CdKP [P4/nmm]
functional: DFT (LDA)
volume: 24 Å³ per atom

Pb4SeS3 [Pm-3m]
functional: DFT (PBEsol)
shear modulus (Hill average): 31.38 GPa
Young's modulus (Hill average): 79.75 GPa
highest zone-centre vibration of the computed cell: 112.0 cm⁻¹
energy of mixing from PbSe and PbS in the Fm-3m structure: 10.27 meV/atom
Poisson's ratio (Hill average): 0.271
longitudinal speed of sound in a polycrystal: 3.561 km/s

NbHfCN [I4_1md]
functional: DFT (PBEsol)
density: 10.93 g/cm³
mean distance to the nearest neighbour: 2.211 Å
lattice constant a: 4.479 Å
lattice constant c: 9.007 Å
mean distance from the Hf site to its 6 nearest neighbours: 2.240 Å

wurtzite InN [P63mc]
functional: PBE0
calculated smallest direct gap: 1.382 eV
lab value: band gap 0.7 eV (approximate)

metallic silver (Ag) [Fm-3m], under an applied pressure of 9 GPa
functional: EAM (force field)
volume: 16 Å³ per atom
lab value: Ag (Fm-3m) at ambient pressure: volume 17.05 Å³/atom (293 K, diffraction)

Ca3Bi2 [P-3m1]
functional: PET-OMAD-S (machine-learned potential)
volume: 34 Å³ per atom

lithium indate (LiInO2) [I4_1/amd], (001) in-plane biaxial strain of +2%, no out-of-plane cell relaxation
functional: DFT (PBEsol)
mean distance to the nearest neighbour: 2.179 Å
shortest distance from In to its first shell of neighbours: 2.167 Å
longest distance from In to its first shell of neighbours: 2.218 Å

Ti2TaHfN4 [I-4m2]
functional: PET-MAD-S 1.6 (machine-learned potential)
remark: without LO-TO splitting
highest zone-center phonon frequency: 559 cm⁻¹

rock salt strontium monoselenide [Fm-3m]
functional: WC
hole mass (harmonic mean over directions): 0.403 m_e

A15 Nb3Sb
functional: DFT (PBE)
remark: without LO-TO splitting
highest zone-center phonon frequency: 234 cm⁻¹
lab value: highest zone-centre phonon 264.6 cm⁻¹ (single crystal, 33 K, Raman scattering)

FeB-type TiSi [Pnma]
functional: DFT (LDA)
remark: doubtful: it includes the strain energy of another functional's geometry
formation energy: -0.9 eV per atom
lab value: formation enthalpy -159 kJ/mol, or -0.824 eV/atom

cubic zirconium(III) nitride, under an applied pressure of 4 GPa
functional: DFT (PBEsol)
lattice constant a: 4.531 Å
density: 7.516 g/cm³
mean distance to the nearest neighbour: 2.265 Å
shortest distance from N to its first shell of neighbours: 2.265 Å
longest distance from N to its first shell of neighbours: 2.265 Å
change in volume: -1.431 %
lab value: ZrN (Fm-3m) at ambient pressure: density 7290 kg/m³ (theoretical pore-free density); ZrN (rock salt, Fm-3m) at ambient pressure: a = 4.61 Å

HfTiCP [P4/mmm]
functional: DFT (r2SCAN)
density of states within about 0.2 eV of the Fermi level: 0.360 states/eV per atom
mean Fermi velocity: 6.091 10⁵ m/s
shear modulus (Hill average): 123.6 GPa
Young's modulus (Hill average): 300.6 GPa
elastic constant C11: 318.0 GPa
elastic constant C12: 122.4 GPa

GaBAs2 [R3m], +2.4% equibiaxial strain in (0001)
functional: DFT (r2SCAN)
strain normal to the (0001) plane: -0.785 %

fluorite-type strontium dichloride, +1% equibiaxial strain in (001)
functional: LAK
calculated band gap: 5.8 eV
lab value: unstrained SrCl2 (Fm-3m): band gap 7.5 eV

Zn2STe [R3m], +1.5% equibiaxial strain in (0001)
functional: DFT (PBEsol)
elastic constant C33: 108.4 GPa
elastic constant C44: 24.08 GPa
energy relative to the unstrained cell: 3.033 meV/atom
mean in-plane stress, positive in tension: 1.714 GPa
Poisson's ratio (Hill average): 0.290
longitudinal speed of sound in a polycrystal: 4.254 km/s

B2AsSb [P-4m2], under an applied pressure of 12 GPa
functional: DFT (PBEsol)
lowest optical phonon at the zone centre (negative if imaginary): 150.0 cm⁻¹
mean lattice thermal conductivity at 300 K: 342.4 W/(m K)
lattice thermal conductivity across the c axis at 300 K: 388.9 W/(m K)
lattice thermal conductivity along the c axis at 300 K: 249.5 W/(m K)
mean lattice thermal conductivity at 300 K with a single isotope of each element: 416.4 W/(m K)

Ir2AgTi [P4/mmm]
functional: DFT (r2SCAN)
density of states within about 0.2 eV of the Fermi level: 0.778 states/eV per atom
mean Fermi velocity: 3.129 10⁵ m/s
shear modulus (Hill average): 112.7 GPa
Young's modulus (Hill average): 293.0 GPa
elastic constant C11: 357.4 GPa
elastic constant C12: 175.7 GPa

3R-copper aluminum dioxide
functional: DFT (PBEsol)
remark: doubtful
thermal expansion coefficient along the c axis at 300 K: 1.591 10⁻⁶/K
lab value: linear thermal expansion coefficient 4.1 10⁻⁶/K (delafossite, along c)

rock salt barium monotelluride [Fm-3m], -1% equibiaxial strain in (110)
functional: DFT (LDA)
calculated smallest direct gap: 1.638 eV

Al2GaAs2Sb [I-4m2]
functional: HSE06@PBE
calculated band gap: 1.7 eV

TiP-type ZrAs [P63/mmc]
functional: DFT (PBEsol)
density of states within about 0.2 eV of the Fermi level: 0.301 states/eV per atom

AlB2-type titanium diboride [P6/mmm]
functional: DFT (r2SCAN)
resistivity at 300 K: 7 μΩ cm
lab value: resistivity 6.6 μΩ cm (single crystal, 298 K, four-point ac impedance)

anduoite (ruthenium diarsenide), -0.75% equibiaxial strain in (100)
functional: PET-OMat-S (machine-learned potential)
energy relative to the unstrained cell: 1.353 meV/atom
mean in-plane stress, positive in tension: -1.619 GPa

NbTiCN [I4_1md]
functional: DFT (LDA)
density of states within about 0.2 eV of the Fermi level: 0.346 states/eV per atom

L10 ZnPt
functional: optB88-vdW
remark: without LO-TO splitting
highest zone-center phonon frequency: 192 cm⁻¹

TaTiGe2 [P4/mmm]
functional: DFT (r2SCAN)
formation energy: -0.3 eV per atom

InScN2 [P4/mmm], -2% equibiaxial strain in (001)
functional: DFT (r2SCAN)
volume: 12 Å³ per atom

rock salt burnt lime, +3.6% equibiaxial strain in (001)
functional: hybrid DFT (HSE06)
calculated band gap: 5.0 eV
lab value: unstrained CaO (NaCl type, Fm-3m): band gap 7.0 eV (approximate value)

Hg3PbF8 [Pm-3m]
functional: DFT (PBEsol)
remark: doubtful
Poisson's ratio (Hill average): 0.421
transverse speed of sound in a polycrystal: 1.333 km/s
elastic Debye temperature: 183.3 K

AlBN2 [Pmc2_1]
functional: PET-OMat-S (machine-learned potential)
volume: 8 Å³ per atom

PtIrW2 [Pmm2]
functional: DFT (PBEsol)
volume: 15 Å³ per atom